| Formula | Space group | Case | Method | Remark | Result | experimental value |
|---|---|---|---|---|---|---|
| LaHO2 | P21/m | - | DFT (PBEsol) | - | Voigt–Reuss–Hill shear modulus 39.17 GPa; Hill Young's modulus EH 102.9 GPa; Poisson's ratio (Voigt–Reuss–Hill average) 0.314; longitudinal sound velocity vl (polycrystalline) 5.144 km/s; polycrystalline transverse sound velocity 2.679 km/s | - |
| ScPt₃Ge | P4mm | - | MACE-MPA-0 (machine-learned potential) | - | formation enthalpy -0.81 eV atom⁻¹ | - |
| RbAuCl₄ | C2/c | - | DFT (PBEsol) | doubtful | electron band mass 3.89 mₑ | - |
| In4Al3P4Sb3 | R3m | - | PET-OMAD-S (machine-learned potential) | - | minimum optical phonon frequency ω_min at the Γ point (imaginary modes negative) 24.86 cm^-1 | - |
| MoVS₄ | R3m | - | r2SCAN+D3(BJ) | - | magnetic moment per atom 0.16 Bohr magnetons per atom | - |
| Pt₂Ni₃Al₅ | C2/m | (001) biaxial strain, ε∥ = +3%, ε⊥ = 0 | MGGAC | - | calculated band gap Eg 0.00 eV | - |
| HfTi2N3 | C2/m | +0.5% biaxial strain in the (010) plane | DFT (r2SCAN) | - | longest Ti–X distance (X = first-shell neighbor) 2.296 angstrom; out-of-plane strain normal to (010) -0.216 % | - |
| RuCo₂Ni₂Si₁₀ | R3m | under biaxial strain of -1.2% in the (0001) plane | DFT (r2SCAN) | - | a 3.729 angstrom; lattice parameter c 48.22 angstrom; ρ 5.295 g/cc; average nearest-neighbor distance 2.286 angstrom; shortest Ni–X distance (X in the first shell) 2.284 angstrom; longest Ni–X distance (X = first-shell neighbor) 2.399 angstrom | - |
| WMoP₂As₂ | Cm | under biaxial strain of +0.75% in the (010) plane | DFT (PBEsol) | - | volume per atom 15.7 Å³ per atom | - |
| KNi₂S₂ | I4/mmm | - | DFT (r2SCAN) | - | ρ 4.107 g/cc; average nearest-neighbor distance 2.449 angstrom; a 3.793 angstrom; lattice parameter c 12.40 angstrom; average distance from the Ni site to its 4 nearest neighbors 2.237 angstrom | a = 3.791, c = 12.829 Å (diffraction) |
| 15R-ZnS | - | under biaxial strain of +3% in the (0001) plane | DFT (r2SCAN) | - | volume per atom 20.4 Å³ per atom | unstrained ZnS (15-layer polytype, R3m): volume 19.85 Å³/atom (diffraction) |
| CoPdB₂ | P2₁/c | +1% uniaxial deformation along [010] | PBEsol+DMFT | - | maximum long-time d-shell magnetic moment in the paramagnetic phase 0.191 μ_B; maximum instantaneous local moment of a d shell 1.437 μ_B; quasiparticle mass enhancement 1/Z 1.287 | - |
| Pb₃SnS₃Se | R3m | - | rSCAN | - | volume per atom 26.6 Å³ per atom | - |
| MgMnCu₄Cd₂ | P4/mmm | - | PET-OMat-S (machine-learned potential) | - | Voigt–Reuss–Hill shear modulus 26.79 GPa; Hill Young's modulus EH 72.79 GPa; single-crystal elastic constant C11 149.2 GPa; single-crystal elastic constant C12 25.09 GPa; single-crystal elastic constant C13 81.88 GPa; single-crystal elastic constant C33 95.86 GPa | - |
| PtInSi | P4/nmm | - | rSCAN | - | DOS within ~0.2 eV of EF 0.297 states/eV per atom | - |
| tetragonal Bi₄Ti₃O₁₂ | - | - | LAK | - | median photon energy of the optical transitions 6.181 eV | - |